* Mg₂Ir₂Al (#139): r2SCAN cell volume per atom 15.4 Å3/atom
* AgBiCu₂₃As₇S₃₂ (#35): r2SCANh cell volume per atom 18.8 Å3/atom
* Bi₅NiPd₁₀Te₇ (#8): r2SCAN cell volume per atom 22.5 Å3/atom
* BeW₂N₄ (#166): r2SCAN+rVV10 cell volume per atom 9.7 Å3/atom
* LiSrN (P4/mmm): r2SCAN+rVV10 cell volume per atom 18.3 Å3/atom
* alpha-GeSe (Pnma): r2SCAN+rVV10 cell volume per atom 23.6 Å3/atom [lab value: volume 22.57 Å³/atom (diffraction)]
* CuTaW₃Mo₃S₁₄ (#146): r2SCAN+rVV10 cell volume per atom 18.1 Å3/atom
* Sr₂BeO₃ (#64): r2SCAN+rVV10 cell volume per atom 13.1 Å3/atom